Task: estimate the DFT-PBE result for B2 TiCu.
Answer: net moment 0.45 μB per atom

Task: estimate the DFT-PBE result for BaMnSb2 (space group I4/mmm) (+1% biaxial strain in the (001) plane, other dimensions held).
Answer: net moment 0.00 μB per atom

Q: What does DFT-PBE give for TiVO3 (space group R3c) (-0.8% biaxial strain in the (11-20) plane)?
A: The net moment is 0.59 μB per atom.

Q: What does DFT-PBE give for a sheet of VSeTe (-1% biaxial strain in its plane)?
A: The net moment is 0.33 μB per atom.

Task: estimate the DFT-PBEsol result for ilmenite-type ZnMnO3.
Answer: net moment 0.00 μB per atom

Task: estimate the PW91 result for NiCu2Be (space group P4/mmm) (on the lattice of NiCu2Zn).
Answer: net moment 0.00 μB per atom

Q: What does revTPSS give for FePd (iron palladium) (space group P-6m2)?
A: The net moment is 1.58 μB per atom.
In experiments on Fe0.5Pd0.5 (alloy, Fm-3m), the saturation moment per atom is 1.586 μB.

Task: estimate the DFT-PBEsol result for TaNbCo4 (space group P-6m2) (remark: doubtful).
Answer: net moment 0.11 μB per atom

Task: estimate the AM05 result for FeF2 (iron difluoride) (space group P4_2/mnm) (remark: not the ground state).
Answer: net moment 1.33 μB per atom
When FeF2 (amorphous) is measured, the saturation moment per atom is 1.3 μB (film, approximate; saturated at high field, below 21 K, magnetization).

Q: What does DFT-PBEsol give for TiCrNb2N4 (space group P3m1) (at 2.5 GPa)?
A: The net moment is 0.25 μB per atom.

Task: estimate the DFT-PBE result for LaMn2Ge2 (space group I4/mmm).
Answer: net moment 0.81 μB per atom
In experiments on it, the net moment is 0.624 μB/atom (roughly, the net moment of a noncollinear order, at 10 K, by SQUID magnetometry, on a single crystal).

Task: estimate the RPBE result for MnNiSSe (space group Pmc2_1) (+1% uniaxial strain along [100]).
Answer: net moment 0.76 μB per atom